crystal; symmetry; case; theory; volume [Å³/atom]; lab value
ZnIn2O4 (zinc indate); Cmcm; -; DFT-HSE06; 11.7; -
Ba4SbCl5; Immm; -; DFT-r2SCAN; 38.3; -
Zr2InN; P63/mmc; -0.75% biaxial strain in the (0001) plane; DFT-r2SCAN; 17.3; -
VSr3PO8; R3m; at 10 GPa; vdW-DF-cx; 12.2; -
Al (aluminium); Fm-3m; -; LAK; 15.8; volume = 16.60 Å³/atom (diffraction)
Al4Zn3La2Mg; P-4m2; -; DFT-PBEsol; 20.3; -
LaNiAs; I41md; -; DFT-PBEsol; 19.9; -
MgCdSe2; P4/mmm; -; DFT-r2SCAN; 21.9; -
InNaSTe; Cc; -; MACE-MPA-0 (machine-learned potential); 32.5; -
NiAs-type scandium monotelluride; -; +2% biaxial strain in the (11-20) plane; HISS; 26.0; -
Sb2Te2O7; C2/m; -; BEEF-vdW; 17.8; -
IrPtSn4; P4/mmm; -; MACE-MPA-0 (machine-learned potential); 22.5; -